{"formula": "MoW2O9", "sg": "P-3m1", "xc": "PET-MAD-S 1.6 (machine-learned potential)", "remark": "without LO-TO splitting", "highest phonon wavenumber at q = 0 (without LO–TO splitting) [cm-1]": 970}
{"formula": "ZrGeTe", "sg": "P4/nmm", "case": "+2.4% strain along the [001] axis, no transverse cell relaxation", "xc": "PBE+D3(BJ)", "remark": "without LO-TO splitting", "highest phonon wavenumber at q = 0 (without LO–TO splitting) [cm-1]": 233}
{"formula": "tetragonal potassium niobate", "case": "-2.25% strain along the [110] axis, no transverse cell relaxation", "xc": "GGA-PBEsol", "remark": "without LO-TO splitting", "highest phonon wavenumber at q = 0 (without LO–TO splitting) [cm-1]": 604, "measured": "unstrained KNbO3 (orthorhombic perovskite, Amm2): highest zone-centre phonon 600 cm⁻¹ (ceramic, 300 K, Raman)"}
{"formula": "hexagonal molybdenum phosphide", "case": "-2.4% equibiaxial strain in (0001)", "xc": "optB88-vdW", "remark": "without LO-TO splitting", "highest phonon wavenumber at q = 0 (without LO–TO splitting) [cm-1]": 407, "measured": "unstrained MoP (P-6m2): highest zone-centre phonon 409 cm⁻¹ (single crystal, Raman at room temperature)"}